First-principles data

Formula, Symmetry, Case, Functional, Remark, Result, expt.
alpha-MoTe2, -, "Te-site As, 1 in every 16 substituted", rev-vdW-DF2, -, substitution energy 0.62 eV, -
AuCu2In2Ni, #156, "(11-20) face, thickness t = 6.6 Å", DFT (PBEsol), -, vacuum work function 4.58 eV, -
Sn2NBr, Pmn21, "sheet, 2 layers", PBE+D3(BJ), -, cleaving energy 0.29 J m-2, -
As3Ga3InP, #6, "As-site S (next to 2 Ga and 2 In), 1 in every 12 substituted", PBE+D3, doubtful: it includes the strain energy of another functional's geometry, substitution energy -0.02 eV, -
tetragonal Pt2Si, -, -, DFT (PBE), -, atomic volume 15.8 Å³/atom, volume 15.49 Å³/atom (diffraction)
rutile O2Ti, #136, "(1 0 0) face, thickness t = 6.9 Å", HSEsol, -, calculated lowest direct bandgap 3.709 eV, "bulk O2Ti (rutile, P42/mnm): smallest direct gap 3.2 eV"
Hf3S5Se, -, two-dimensional structure, PET-MAD-S 1.6 (machine-learned potential), doubtful: the cell and its end members may not have kept one structure, E_mix (reference: HfSe2 and HfS2 sheets of the same type) 1.633 meV atom⁻¹, -
niccolite (AsNi), -, "(11-20) face, thickness t = 3.6 Å", vdW-DF-cx, -, vacuum work function 4.74 eV, -